KLaTi2O6 (Fm-3m, #225)
functional: AM05
mean electron effective mass: 0.55 m_e

α-MnTe
functional: GGA-PBE
largest spin moment on one atom: 4.076 μB
expt.: ordered moment = 5 μB (NiAs type, for Mn)

Ti6VSiC4 (P-6m2, #187)
functional: GGA-PBEsol
formation energy: -0.72 eV/atom

Si3CO8 (P1, #1)
functional: r2SCAN meta-GGA
mean electron effective mass: 0.58 m_e

CuAu-ordered GaP0.5As0.5
functional: SevenNet-0 (machine-learned potential)
volume: 22.1 Å³/atom

Cs5NaSe3 (P-62m, #189), on the lattice of Rb5NaSe3
functional: GGA-PBEsol
remark: doubtful
mean electronic relative permittivity: 4.345
long-wavelength refractive index (mean over directions): 2.085

ZnHfSi2O7 (C2, #5)
functional: GGA-PBEsol
mean distance from the Hf site to its 6 nearest neighbours: 2.076 Å

Ru2B3 (P63/mmc, #194)
functional: DFT-LDA
volume: 9.1 Å³/atom
expt.: volume = 9.36 Å³/atom (diffraction)

ordered Sc0.5In0.5N (Pmn21, #31), +0.8% uniaxial strain along [001]
functional: GGA-PBEsol
mean electron effective mass: 0.34 m_e

3C-SiC, +1.2% uniaxial strain along [001]
functional: EDIP (force field)
volume: 10.4 Å³/atom
expt.: unstrained SiC (F-43m): volume = 10.35 Å³/atom (diffraction)

Pd3HgC (Pm-3m, #221)
functional: GGA-PBE
remark: without LO-TO splitting
highest zone-center phonon frequency: 323 cm-1

KMoAsCl2 (P-6m2, #187), on the lattice of KTiAsCl2
functional: GGA-PBE
net magnetic moment: 0.25 μB/atom

Ge
functional: DFT-LDA
Vickers hardness (empirical estimate): 7.385 GPa
longitudinal speed of sound in a polycrystal: 5.051 km/s
transverse speed of sound in a polycrystal: 3.009 km/s
elastic Debye temperature: 352.2 K
expt.: microindentation hardness = 800 kgf/mm² (single crystal), longitudinal speed of sound = 5.32 km/s, transverse speed of sound = 3.2 km/s (cubic), Debye temperature = 370 K (diamond structure, approximate value)

GeNBr, 2D sheet
functional: GGA-PBE
electron affinity: 4.95 eV

ordered Ba0.5Sr0.5NbO3 (P4/mmm, #123)
functional: GGA-PBE
density: 6.127 g/cm³
mean distance to the nearest neighbour: 2.214 Å
lattice constant a: 5.797 Å
lattice constant c: 4.086 Å
mean distance from the Nb site to its 6 nearest neighbours: 2.048 Å

LiCdCoF6 (P-31c, #163), no spin
functional: GGA-PBE
lattice constant a: 5.076 Å
lattice constant c: 9.627 Å
density: 4.518 g/cm³
mean distance to the nearest neighbour: 1.925 Å
expt.: LiCdCoF6 (LiCaAlF6 type, P-31c): a = 5.086 Å

In2NSb (Cm), -3.6% uniaxial strain along [100], other dimensions held
functional: DFT-LDA
density of states within about 0.2 eV of the Fermi level: 0.167 states/eV per atom

NaLaHfSnO6 (I-4, #82), -1.6% uniaxial strain along [110]
functional: r2SCAN meta-GGA
mean transverse strain: 0.351 %

anatase TiO2 (I41/amd), +2% biaxial strain in the (001) plane, other dimensions held
functional: DFT-LDA
lowest optical phonon at the zone centre (negative if imaginary): 105.5 cm⁻¹

TiMoN2 (P-6, #174), +1.5% biaxial strain in the (0001) plane
functional: GGA-PBEsol
volume: 10.5 Å³/atom

AuLaTe2 (R-3m, #166)
functional: SevenNet-0 (machine-learned potential)
formation energy: -0.85 eV/atom

L10 FePd, at 7.5 GPa
functional: PET-OMat-S (machine-learned potential)
volume: 12.6 Å³/atom

Tl2SbBi (P4/mmm, #123), at 6 GPa
functional: vdW-DF2
volume: 31.6 Å³/atom

K2TaNbO6 (R3m), -2.25% biaxial strain in the (0001) plane, other dimensions held
functional: GGA-PBE
energy relative to the unstrained cell: 15.40 meV/atom
mean in-plane stress, positive in tension: -9.003 GPa

ordered InP0.2As0.8 (I-4m2, #119), +3% uniaxial strain along [110]
functional: HSE06 hybrid DFT
calculated smallest direct gap: 0.393 eV

cubic PbHfO3 (Pm-3m)
functional: LAK
formation energy: -2.92 eV/atom

Pd (I4/mmm, #139)
functional: GFN1-xTB (tight binding)
energy relative to the hcp structure: -0.17 meV/atom

W2IrAg (Pmm2, #25)
functional: PET-OMat-S (machine-learned potential)
remark: without LO-TO splitting
highest zone-center phonon frequency: 217 cm-1

w-BN (P63mc, #186), -1.2% uniaxial strain along [1-100]
functional: GGA-PBE
hole mass (harmonic mean over directions): 0.689 m_e
energy relative to the unstrained cell: 2.584 meV/atom
uniaxial stress, positive in tension: -11.19 GPa

AuAlO2 (C2/m, #12), on the lattice of AuCrO2
functional: GGA-PBEsol
mean distance to the nearest neighbour: 1.982 Å
mean distance from the Al site to its 6 nearest neighbours: 1.949 Å

ordered Mg0.2Cd0.8O (Cm, #8), +2% uniaxial strain along [010]
functional: GGA-PBEsol
lattice constant a: 11.62 Å
lattice constant b: 3.549 Å
lattice constant c: 8.565 Å
density: 6.052 g/cm³
mean distance to the nearest neighbour: 2.103 Å
shortest distance from O to its first shell of neighbours: 1.973 Å

GaBP2 (R3m, #160), +1% biaxial strain in the (0001) plane
functional: GGA-PBE
energy relative to the unstrained cell: 2.238 meV/atom
mean in-plane stress, positive in tension: 2.222 GPa